SrH₂PbO₂BrCl (#8)
functional: DFT (r2SCAN)
theoretical band gap: 3.80 eV

Sr₂CaInO (strontium calcium indium oxide) (#123)
functional: hybrid DFT (HSE06)
remark: without LO-TO splitting
highest optical phonon frequency at Γ: 331 cm-1

Ti₂C (dititanium carbide) (#166)
functional: hybrid DFT (HSE06)
density of electronic states g(E) within roughly 0.2 eV on either side of the Fermi level: 0.506 states/eV per atom
average band velocity magnitude at EF: 3.704 10⁵ m/s

RbSeO₄ (#2)
functional: DFT-PBEsol
formation enthalpy: -1.00 eV per atom

Ca₂Cu₂AsBi (#38)
functional: optB88-vdW
volume per atom: 23.2 A^3/atom

Zn₇S₄Te₃ (#160)
functional: Stillinger-Weber (force field)
B0: 103 GPa

Ti-Ru-Ni-Al compound TiRuNiAl (#216)
functional: MS2
volume per atom: 13.1 A^3/atom

Pd10MgZn (C2/m)
functional: MACE-MPA-0 (machine-learned potential)
formation enthalpy: -0.28 eV per atom

SrTi₂C₂ (strontium titanium carbide) (#139), on the lattice of SrMn2C2
functional: hybrid DFT (HSE06)
theoretical band gap: 0.00 eV

Ca₄BiTe₂Br (#139)
functional: hybrid DFT (HSE06)
formation enthalpy: -1.65 eV per atom

GeSi₃O₈ (#47)
functional: B3LYP
theoretical band gap: 6.42 eV

TiSn₂Se₆ (titanium tin selenide) (#162)
functional: HSE06+D3(BJ)
remark: doubtful
theoretical Eg^dir: 0.327 eV

alpha-lithium antimonide
functional: DFT-PBEsol
volume per atom: 19.3 A^3/atom
experiment: volume 19.88 Å³/atom (diffraction)

Sn₂Be₂SSe₃ (#156)
functional: DFT-PBEsol
remark: without LO-TO splitting
highest optical phonon frequency at Γ: 505 cm-1

RbTaO3 (Pm-3m)
functional: PET-OMAD-S (machine-learned potential)
volume per atom: 13.0 A^3/atom
experiment: RbTaO3 (C2/m): volume 16.53 Å³/atom (diffraction)

BiGa₂Al₃As₆ (bismuth gallium aluminum arsenide) (#156), on the lattice of InGa2Al3As6
functional: DFT (r2SCAN)
remark: without LO-TO splitting
highest optical phonon frequency at Γ: 381 cm-1

SrCa2Mg6Sb6 (P-31m)
functional: DFT (r2SCAN)
reciprocal of the direction-averaged inverse hole effective mass: 0.268 m_e
frequency of the highest optical mode at Γ in the computed cell: 258.8 cm-1
CaMg₂Sb₂–SrMg₂Sb₂ mixing energy (P-3m1 endmembers as reference): 3.829 meV per atom

Cu₂TiS₃ (copper titanium sulfide) (#12)
functional: hybrid DFT (HSE06)
theoretical band gap: 1.11 eV

Ti₃C (titanium carbide) (#65)
functional: WC
density of electronic states g(E) within roughly 0.2 eV on either side of the Fermi level: 0.742 states/eV per atom
average band velocity magnitude at EF: 2.738 10⁵ m/s

RbZnSbI₆ (#149)
functional: DFT (r2SCAN)
formation enthalpy: -0.88 eV per atom

LiGeP (#156)
functional: WC
reciprocal of the direction-averaged inverse hole effective mass: 0.501 m_e

CaYAg2Ga4 (Amm2)
functional: PET-OMat-S (machine-learned potential)
remark: without LO-TO splitting
highest optical phonon frequency at Γ: 204 cm-1

BeCd₃Te₃S (#8)
functional: DFT-PBEsol
theoretical band gap: 1.00 eV

Eu2CdBi2 (Cmc21)
functional: TASK
density of electronic states g(E) within roughly 0.2 eV on either side of the Fermi level: 0.356 states/eV per atom
spin polarisation near the Fermi level: 99.87 %
largest atomic spin magnetic moment: 6.633 μ_B